DFT results

Compound; Space group; System; Method; Remark; Ionization energy [eV]; observed
NaNO2; Imm2; (110) surface, 12.1 Å film; HSE06@PBE; -; 7.01; -
monoclinic CuGaSSe(010); Cc, No. 9; 11.5 Å thick layer; hybrid DFT (HSE06); -; 5.96; -
Ge2SSe; P21/m; sheet, 2 layers; DFT-LDA; -; 5.06; Ge2SSe (alloy, Pnma): ionisation energy 5.6 eV (XPS)
monoclinic Ga2GeSiO7(010); Cm, No. 8; 12.2 Å thick layer; DFT-LDA; -; 7.58; -
cubic SrH2(111); Fm-3m, No. 225; 13.5 Å thick layer; DFT (PBEsol); -; 3.99; -
rhombohedral Sb2SeTe2; R3m, No. 160; two-dimensional structure, layer count 2; r2SCAN+D3(BJ); doubtful; 4.56; -
GaBi; -; (110) film, about 9 Å thick; DFT (PBEsol); -; 4.05; -
B1 RbF(001); -; 16.8 Å thick layer; DFT (PBEsol); -; 5.75; -
diamond cubic Si(111); -; slab thickness 15.7 Å, H-passivated; DFT (PBEsol); -; 4.71; -
monoclinic InTaS2Se2; Pm, No. 6; two-dimensional structure, layer count 2; DFT-LDA; doubtful; 5.80; -
hexagonal La2O2S; P-3m1; (10-11) surface, 9.3 Å film; PBE0@PBE; -; 5.86; -
Ge3Sn; P3m1; (11-20) surface, 8.3 Å film, hydrogen-capped; DFT (r2SCAN); -; 4.76; -
HT-clinoenstatite MgSiO3(001); -; 9.8 Å thick layer; DFT-LDA; -; 6.47; -
Pb4SnTe5; R-3m; (11-20) surface, 4.5 Å film; DFT (PBEsol); -; 4.65; -
monoclinic SnPb2Mg3Se6(010); C2/m, No. 12; 18.5 Å thick layer; PBE0@PBE; -; 4.62; -
WSeS; C2/m; sheet, 1 layer; PBE+D3(BJ); -; 5.31; -